First-principles data

Compound  Space group  Case  expt.  Theory  Remark  Static permittivity
delafossite ScCuO$_2$  R-3m, no. 166  under +1.5% shear between [11-20] and [1-100]  -  DFT (PBEsol)  -  13.6
monoclinic Al1 Cl3  C2/m, no. 12  (001) plane strained biaxially by -2%  -  PBE+D3(BJ)  -  5.4
orthorhombic ordered Cd$_{0.5}$Zn$_{0.5}$BrI  Pmm2, no. 25  -  -  PBE+D3(BJ)  -  8.0
rutile GeO$_2$  P4$_2$/mnm, no. 136  (001) biaxial strain, ε$_∥$ = +2.25%, ε$_⊥$ = 0  unstrained GeO2 (P42/mnm): static permittivity 14.5 (single crystal, in the basal plane, infrared reflectance)  DFT (PBE)  doubtful  19.6
orthorhombic Br1 Cl2 Na3  Immm, no. 71  -  -  DFT (PBE)  -  6.9
trigonal ordered Sc$_{0.5}$Al$_{0.5}$N  P3m1, no. 156  lattice fixed to that of AlGaN$_2$  -  DFT (r2SCAN)  -  9.7
rhombohedral N8 Pb1 Si5  R-3m, no. 166  (0001) biaxial strain, ε$_∥$ = +4.5%, ε$_⊥$ = 0  -  DFT (r2SCAN)  doubtful  19.0
rhombohedral ordered Sn$_{0.5}$Ge$_2$Si$_{0.5}$N$_4$  R3m, no. 160  -  -  DFT (PBEsol)  -  15.8